First-principles data

## Ti5MoN6 (P4/mmm)
DFT (r2SCAN) results
density ρ: 6.053 g/cc
mean nearest-neighbour distance: 2.109 Å
lattice constant a: 3.006 Å
c lattice constant: 12.73 Å
mean distance d_avg of the 6 nearest atoms from the Mo site: 2.141 Å

## In2AlGaSe4 (C2)
vdW-DF2 results
remark: doubtful: this method may have relaxed the cell to another structure than the given one
computed Eg: 0.93 eV

## AlRh2Ta (Fm-3m)
BEEF-vdW results
computed Eg: 0.00 eV

## PbMnLa (P4/nmm)
SevenNet-0 (machine-learned potential) results
remark: not the ground state
Hill shear modulus: 14.28 GPa
VRH-averaged elastic modulus E: 38.16 GPa
elastic stiffness c11: 60.92 GPa
elastic stiffness c12: 28.81 GPa
elastic stiffness c13: 28.11 GPa
elastic stiffness c33: 57.91 GPa

## Sr2F2ClBr (P4mm), with the lattice vectors of Ba2F2ClBr
DFT (r2SCAN) results
remark: doubtful: two programs disagree under PBEsol
mean nearest-neighbour distance: 2.807 Å
mean distance d_avg of the 4 nearest atoms from the Sr site: 2.576 Å

## PtTiSi (F-43m), at 6 GPa
DFT-PBEsol results
remark: without LO-TO splitting
highest-frequency Γ mode without LO–TO splitting: 313 cm^-1

## SnInCu2Pd4 (Cmmm)
hybrid DFT (HSE06) results
cell volume per atom: 15.4 Å³ per atom

## ordered Sc0.5In0.5N (I41/amd), -0.75% isotropic strain within the (001) plane
DFT-PBEsol results
energy difference ΔE with respect to the unstrained lattice: 1.475 meV/atom
mean biaxial stress (tension positive): -2.492 GPa

## Mg4SSe2Te (C2/m)
hybrid DFT (HSE06) results
remark: without LO-TO splitting
highest-frequency Γ mode without LO–TO splitting: 331 cm^-1

## NiSi (nickel monosilicide) (I41/amd)
DFT-PBEsol results
cell volume per atom: 11.0 Å³ per atom
expt.: NiSi (Pnma): volume = 12.09 Å³/atom (diffraction)

## Al5CoY (P4/mmm)
DFT-PBEsol results
cell volume per atom: 16.8 Å³ per atom

## Cd2MgSeSTe (Cm)
DFT-PBEsol results
elastic-constant Debye temperature TD: 195.2 K